Computed values

Ti4NbRu5 (space group P4/m) was studied in MACE-MPA-0 (machine-learned potential), where its elastic tensor component C44 equals 75.18 GPa.

BeHg2Zn2Te5 (space group R3m) was studied in PET-MAD-S 1.6+D3(BJ) (machine-learned potential), where its elastic tensor component C44 equals 17.64 GPa.

Within SevenNet-l3i5 (machine-learned potential), YAlO3 (space group R32) is found to have an elastic tensor component C44 of 67.42 GPa, a highest Γ-point phonon frequency of the simulation cell of 689.0 cm⁻¹, a Poisson's ratio (Voigt–Reuss–Hill average) of 0.310, a polycrystalline longitudinal sound velocity of 7.429 km/s, a shear sound speed (polycrystalline) of 3.898 km/s and an elastic-constant Debye temperature T_D of 572.2 K. In the lab, YAlO3 (Pnma) shows a longitudinal speed of sound of 8.127 km/s (isotropic value from measured K). In the lab, YAlO3 (perovskite structure, Pnma) shows a transverse speed of sound of 4.57 km/s (polycrystal).

Cd2Zn3S3Se2 (space group R3m) was studied in PET-OMat-S (machine-learned potential), where its elastic tensor component C44 equals 19.77 GPa.